Calculated properties

According to r2SCAN, TiNbSi (Fmmm, #69) has a mean formation energy of a set of vacancies of 2.91 eV. At the r2SCAN level, ScIr2O6 (P-31m) shows a calculated bandgap of 0.00 eV. According to r2SCAN, a (022̄1)-oriented Mg₂PdCu₃ surface (R3̄m, #166) has a WF of 4.07 eV. According to r2SCAN, Ca₂Zn₂Te (R3̄m, #166) (no spin) has an enthalpy of formation of -0.86 eV atom⁻¹. At the r2SCAN level, La15LuSi24O72 (P1) shows a volume per atom of 14.4 Å3/atom. At the r2SCAN level, LaMn₂Si₂ (I4/mmm, #139) shows a D_calc of 5.47 g cm⁻³, a decomposition energy ΔEd (compound minus competing phases) of -81 meV per atom, a crystal binding energy relative to isolated atoms of 4.58 eV atom⁻¹ and a density of states at the Fermi level of 0.58 per eV per atom. According to a search for hops corrected in HSE06 (with a learned potential, which alone relaxed some or all structures), AlTaO4 (C2/m) has a copper interstitial migration energy along the most favorable pathway (HSE06) of 0.617 eV. According to r2SCAN, Fe₅Ni₆Si (C2/m, #12) has a volume per atom of 11.1 Å3/atom. At the DD-RSH-CAM with spin-orbit coupling level, Bi2Ga4S9 (P21/m) shows an offset of the lowest direct gap above the band gap calculated with DD-RSH-CAM of 0.02 eV. According to r2SCAN, a (221)-oriented L12 LuPd₃ surface has a WF of 4.07 eV. At the r2SCAN level, Ca3AsN (Pnma) shows a D_calc of 3.26 g cm⁻³, a decomposition energy ΔEd (compound minus competing phases) of -132 meV per atom and a crystal binding energy relative to isolated atoms of 4.08 eV atom⁻¹. At the r2SCAN+rVV10 level, Rb2MgSiTe4 (I-42m) shows a bulk modulus of 21 GPa. According to r2SCAN, a dilute Cl solute in Hf4Zr3N8 (C2/m) has a heat of solution of chlorine on the nitrogen sublattice of 1.09 eV, a solution energy of Cl on the N site at saturation of 3.55 eV and a volume change per Cl atom substituting for N of 9.0 Å3. According to r2SCAN, CaNi₃ZnAl (P6̄2m, #189) has a magnetic moment of 0.00 Bohr magnetons per atom. At the r2SCAN+rVV10 level, SrTiSi2O7 (P21/c) shows a modulus of elasticity in shear of 64 GPa and an elastic modulus of 164 GPa. At the r2SCAN+rVV10 level, a (010)-oriented Hg₂CdSeS₂ surface (Imm2, #44) (remark: about 0.3 eV less on a face of like energy) shows a depth of the valence band maximum below the vacuum level in semilocal DFT of 5.90 eV and an E_vac − E_CBM (semilocal DFT) of 5.75 eV. In the lab, La4Sb3 (I-43d) shows a band gap of 0 eV (anti-Th3P4 type, a metal, no gap). At the r2SCANh level, La₄Sb₃ (I4̄3d, #220) shows a calculated bandgap of 0.00 eV. According to HSE06, Y₂O₂(O₂) (C2/m, #12) has a calculated direct band gap of 5.91 eV. According to r2SCAN, a (201̄)-oriented Fe₃CoAl surface (Cm, #8) has a H adsorption energy (r2SCAN) of -0.85 eV, a N adsorption energy (r2SCAN) of -1.07 eV and an E_ads(H) − E_ads(N) (r2SCAN) of 0.224 eV. According to r2SCAN, In₃AsS₃ (Cm, #8) has a D_calc of 4.35 g cm⁻³, a decomposition energy ΔEd (compound minus competing phases) of 58 meV per atom and a crystal binding energy relative to isolated atoms of 3.29 eV atom⁻¹. According to r2SCAN+rVV10, ScNi2Al (Fm-3m) has a magnetic moment of 0.00 Bohr magnetons per atom. As measured, LaCrO3 (Pnma) has a bulk modulus of 188 GPa (high-pressure neutron powder diffraction at room temperature). At the r2SCAN level, orthorhombic perovskite LaCrO₃ shows a bulk modulus of 186 GPa. According to RPBE, a (101̄0)-oriented Hf₃SnN₂ surface (P6₃/mmc, #194) (remark: on (10−10), next to Hf) has an E_ads(dissociated N₂, adjacent fragments, RPBE) of -0.55 eV. At the DD-RSH-CAM with spin-orbit coupling level, ScSbSe₃ (Pnma, #62) shows a calculated bandgap of 1.70 eV.